Crystal	Symmetry	Case	Method	Remark	Result	experiment
CoLuH6	R-3m	-	DFT-LDA	-	V/N 6.5 Å3/atom	-
TiAgCuFr2Se4	C222	on the lattice of Fr2CuAgTiTe4	DFT (PBEsol)	without LO-TO splitting	ω_max(Γ) 315 cm⁻¹	-
CdCu2GeS2Te2	Fmm2	-	HSE06 hybrid DFT	-	enthalpy of formation -0.37 eV/atom	-
Ba3P2O2S6	P-3m1	-	r2SCAN meta-GGA	-	conduction-band effective mass 0.53 m_0	-
SrO2	Immm	+2% uniaxial strain along [100]	r2SCAN meta-GGA	-	V/N 15.4 Å3/atom	unstrained SrO2 (I4/mmm): volume = 13.76 Å³/atom (diffraction)
Sr4SnTe5	I4/mmm	+0.75% uniaxial strain along [001]	evGW0@PBEsol	-	computed min. direct gap 1.274 eV	-
Zr3HfGe2N2	P3m1	-	vdW-DF-cx	doubtful: it includes the strain energy of another functional's geometry	enthalpy of formation -1.42 eV/atom	-
CuCsI2	P4/nmm	-	DD-r2SCANH	-	computed min. direct gap 3.447 eV	-
Al3AuCa3Si2	P-62m	on the lattice of Ca3NiAl3Si2	HSEsol+SOC	-	computed VBM–CBM gap 0.00 eV	-
Ca2SrAs2	P-3m1	+1.2% biaxial strain in the (0001) plane	r2SCAN+D3(BJ)-ATM	-	V/N 30.4 Å3/atom	-
SnGaMn	I4mm	-	HISS	-	magnetic moment 0.00 μB/atom	-
MgCaTe2	R-3m	-1.2% biaxial strain in the (0001) plane	PBEsol on HSE06 bands with spin–orbit coupling	-	electron mobility averaged over all directions at 300 K 101.9 cm²/Vs; mean mobility of electrons parallel to the strained plane at T = 300 K 86.78 cm²/Vs; 300 K electron mobility, perpendicular to the plane of strain 132.2 cm²/Vs; direction-averaged hole drift mobility at 300 K 50.95 cm²/Vs; in-plane averaged hole mobility μh (strained plane, T = 300 K) 60.23 cm²/Vs; mobility of holes along the normal to the strained plane at T = 300 K 32.42 cm²/Vs	-
Cu3AgIr	Cm	+3.6% biaxial strain in the (001) plane	HSE06 hybrid DFT	-	V/N 14.2 Å3/atom	-
BiLu2AsO8	C2	+2.4% biaxial strain in the (001) plane, other dimensions held	DFT (PBEsol)	-	computed min. direct gap 1.132 eV	-
GdSnO	C2/m	-	TM	-	magnetic moment 0.00 μB/atom	-
SnGe2SiO8	P2/m	-	DFT (PBEsol)	-	hole effective mass (harmonic mean over directions) 1.403 m_0; Hill-averaged shear modulus GH 128.2 GPa; Young's modulus E in the Hill approximation 324.5 GPa; Poisson's ratio (Voigt–Reuss–Hill average) 0.266; longitudinal sound speed in the polycrystalline material 8.182 km/s	-
MgLiNaS2	I-4m2	-	DFT (PBEsol)	-	hole effective mass (harmonic mean over directions) 0.946 m_0	-
Bi2Sr2O2Te3	C2/m	-	HSE06 hybrid DFT	-	computed VBM–CBM gap 1.34 eV	-
Mg2SiSe4	I-42m	-	PBEsol+D3	doubtful: it relaxed to a cell whose proportions differ from the given one's by over 8%	computed VBM–CBM gap 2.68 eV	-
SnCu10Ge	C2/m	-	DFT (PBEsol)	-	bulk modulus B 148 GPa	-
Ti2Rh2BiAs	P-4m2	-	RPA@r2SCAN	-	enthalpy of formation -0.71 eV/atom	-
Ag2Na2Br3I	P4/mmm	-	DFT (PBEsol)	-	conduction-band effective mass 0.21 m_0	-
SnNi4Lu	Cmmm	-	WC	-	electronic DOS in a window of about ±0.2 eV centered on the Fermi energy 0.762 states/eV per atom	-
AlCsSe3	Cc	-	BEEF-vdW	-	shear sound speed (polycrystalline) 1.039 km/s; θD from the mean sound velocity 105.2 K	-